Formula; Symmetry; Case; Functional; Remark; Result; experiment
tetragonal SnAl4Au3Y2; P-4m2; neutral aluminum-on-yttrium antisite (AlY), 40-atom cell; HSE06; -; near-Fermi-level density of states (DOS, window half-width ≈ 0.4 eV) 0.255 states/eV per atom; -
In2VO5; Cmcm; (001) surface, 15.4 Å film; HSE06; -; E_vac − E_CBM 4.76 eV; -
tetragonal Pd5PtAs; P4/mmm; aluminum dopant on an arsenic site (AlAs), 1 in 4; PBEsol; -; substitution energy -0.64 eV; -
tetragonal cadmium diarsenide; P41212; (100) face, 8.4 Å film; mTASK; -; E_vac − E_CBM 3.83 eV; -
tetragonal TiZr4HfN6; P4mm; carbon dopant on a nitrogen site (CN) (site 6 of 6), 1 in 24; N12; doubtful: it includes the strain energy of another functional's geometry; substitution energy 1.40 eV; -
hexagonal BiZr2As; P63/mmc; -; HSE06; -; near-Fermi-level density of states (DOS, window half-width ≈ 0.4 eV) 0.253 states/eV per atom; -
monoclinic Ti5NbC6; P2/m; -; r2SCAN; -; "lattice constant a 5.333 Å; cell parameter along the b axis 3.083 Å; lattice constant c 7.539 Å"; -
monoclinic SnTa2HfSe8; P2/m; -; rVV10; -; near-Fermi-level density of states (DOS, window half-width ≈ 0.4 eV) 0.230 states/eV per atom; -
Y4Ru2Ag; R-3m; (10-11) surface, 8.2 Å film; r2SCAN; -; surface formation energy 1.10 J m-2; -
monoclinic NiLa2GeO6; C2/m; indium dopant on a germanium site (InGe), 1 in 4; PBEsol+DMFT; not the ground state; "largest local d moment surviving at long times in the paramagnet 1.827 μB; max. d-shell μ_inst 1.880 μB"; -
cubic ZnCoRuTa; F-43m; -; BEEF-vdW; -; near-Fermi-level density of states (DOS, window half-width ≈ 0.4 eV) 0.309 states/eV per atom; -
rhombohedral BiAuRb2Cs3Sb; R3m; -; HSE06; -; cell volume per atom 45.1 A^3/atom; -
monoclinic Ni6PdFe2; C2/m; (001) face, 14.3 Å film; PBEsol+DMFT; -; computed band gap 0.00 eV; -
hexagonal Zr3N2S; P63/mmc; carbon dopant on a sulfur site (CS), 1 in 6; HSE06; -; substitution energy 2.80 eV; -
tetragonal BiSrLi; P4/nmm; -; PBEsol+D3(BJ); -; computed E_g^dir 0.628 eV; -
tetragonal V2MgO4; I41/amd; -; WC; -; "near-Fermi-level density of states (DOS, window half-width ≈ 0.4 eV) 0.641 states/eV per atom; maximum atom-resolved spin moment 1.444 μB"; ordered moment = 0.7 μB (for V, neutron diffraction)
In4S3Se3; C2; (100) surface, 14.7 Å film; TM; doubtful: it includes the strain energy of another functional's geometry; surface formation energy 0.43 J m-2; -
tetragonal Ga3PtSr; I4mm; (100) face, 13.1 Å film; PET-OMat-S (machine-learned potential); -; surface formation energy 0.74 J m-2; -
trigonal ordered Cd0.25Zn0.75S0.5Te0.5; P3m1; (11-20) face, 8.3 Å film; HISS+SOC; -; computed E_g^dir 2.744 eV; -
GaAlSbP; Pm; -; PBEsol; -; "average nearest-neighbor distance around Sb (CN = 4) 2.605 Å; average nearest-neighbor distance around P (CN = 4) 2.419 Å"; -
tetragonal CuTbSb2; P4/nmm; (100) face, 8.6 Å film; PBEsol+SOC; -; surface formation energy 0.99 J m-2; -
hexagonal Al6Ba5; P-6m2; calcium dopant on a barium site (CaBa) (16-fold site), 1 in 15; r2SCAN; -; near-Fermi-level density of states (DOS, window half-width ≈ 0.4 eV) 0.639 states/eV per atom; -
triclinic Ga3Cu8Ca3; P-1; neutral calcium vacancy defect (VCa) (4-fold site), 28-atom cell, from the pure elements; LDA; doubtful: it includes the strain energy of another functional's geometry; E_f 3.07 eV; -
orthorhombic MgCa2Se3; Immm; (100) face, 6.1 Å film; PBEsol; -; E_vac − E_CBM 3.67 eV; -
Cr2TeO6; -; slab cut parallel to the (001) plane, about 9 Å thick; PBEsol; -; E_vac − E_CBM 5.78 eV; -
trigonal IrNaRb2Br6; P-3m1; -; PBEsol; -; m_e* 0.93 m₀; -
monoclinic BiAlCa2O6; P21/c; -; TM; -; m_e* 0.61 m₀; -
tetragonal CoFe2Mn2; I4/mmm; vanadium dopant on a manganese site, 1 in 10; r2SCAN; doubtful; substitution energy -2.48 eV; -
orthorhombic VMoSe4; Pmma; -; r²SCAN+rVV10; -; "near-Fermi-level density of states (DOS, window half-width ≈ 0.4 eV) 0.391 states/eV per atom; spin polarisation near the Fermi level -22.36 %; maximum atom-resolved spin moment 0.855 μB"; -
monoclinic Ni4Pt2Co; C2/m; -; PBEsol; -; cell volume per atom 11.9 A^3/atom; -
triclinic ordered ZnSi0.5Ge0.5P1.5Sb0.5; P1; -; optPBE-vdW; -; computed band gap 0.68 eV; -
orthorhombic Ni2CoMo3Si3; Imm2; (100) face, 5.5 Å film; HSE12; doubtful: it includes the strain energy of another functional's geometry; surface formation energy 2.11 J m-2; -